First-principles data

Heusler Ru2TiSn (Fm-3m, #225), elements: metals by DFT (r2SCAN) -> energy of the cheapest swap of two unlike atoms 1.32 eV
WNiPt (P21/m, #11) by DFT (r2SCAN) -> volume 14 Å³/atom
SiSeS (P21/c) by DD-RSH-CAM with spin-orbit coupling -> calculated band gap 4.1 eV
CsRbSn2P2 (P21/m, #11) by DFT (r2SCAN) -> density 4.14 g/cm³, energy above competing phases 20 meV/atom, cohesive energy 2.88 eV/atom
NaLiCd2Al2F12 (P312, #149) by hybrid DFT (HSE06) -> calculated least direct gap 7.53 eV
Sc2PtGe6 (Cmmm, #65) by DFT (r2SCAN) -> bulk modulus 92 GPa
Mn2GaO6 (Pbcn), neutral O vacancy, O-rich by DFT (r2SCAN) -> formation energy 0.8 eV
ThMgAl44Si14 (P4/m) by DFT (PBEsol) -> formation energy 0.1 eV/atom
Mg5Mn2Fe3H20 (R3, #146) by hybrid DFT (HSE06) -> calculated least direct gap 3.58 eV
CaTi6O12 (C2/m, #12) by DFT (r2SCAN) -> volume 12 Å³/atom
D03 Fe3Al by DFT (r2SCAN) -> largest atomic moment 2.64 μB, magnetisation 1.79 T, size of the spin polarisation at Fermi level 71 %, lead of parallel spins over the best other order 121 meV per magnetic atom; vs experimental value: ordered moment 1.46 μB (D03, for Fe, 298 K, A site, neutron diffraction), saturation magnetisation 1.1 T (293 K)
ScTi15O32 (Amm2) by r²SCAN+U -> volume 12 Å³/atom
Ca3Sc2Ge3O12 (Ia-3d) by DFT (r2SCAN) -> shear modulus 71 GPa, Young's modulus 180 GPa
Co3Rh (C2/m, #12) by DFT (r2SCAN) -> shear modulus 72 GPa, Young's modulus 195 GPa
Li2TeO4 (R-3c, #167) by DFT (r2SCAN) -> formation energy -1.5 eV/atom
Mn9Cu2Al5 (P4mm) by DFT (r2SCAN) -> net magnetic moment 0.4 μB/atom
beta-MgSO4 by PBE0 -> formation energy -2.0 eV/atom; vs experimental value: formation enthalpy -1290 kJ/mol (powder, 298.15 K, HCl solution calorimetry by Ko and Daut)
LiBiSe2 (C2/c, #15) by r²SCAN+rVV10 -> net magnetic moment 0.0 μB/atom
Sr4Sm4Ga3AlO16 (P-1, #2) by rev-vdW-DF2 -> density 6.63 g/cm³, energy above competing phases 25 meV/atom
SrCu9Si4 (310) (I4/mcm, #140) by DFT (r2SCAN) -> surface energy 1.5 J/m2
GeSi7 (P-43m) by evGW0 from r²SCAN -> least direct gap by evGW0 1.17 eV
ScHf3Pt4Sn4 (P-43m, #215), neutral missing Hf atom, Hf-rich by DFT (r2SCAN) -> formation energy 4.4 eV
Cs2HfTe3 (Cmcm, #63) by hybrid DFT (HSE06) -> calculated band gap 1.6 eV
Ni2ZnSn2 (11-20) (P-3m1, #164), no spin by DFT (r2SCAN) -> surface energy 0.9 J/m2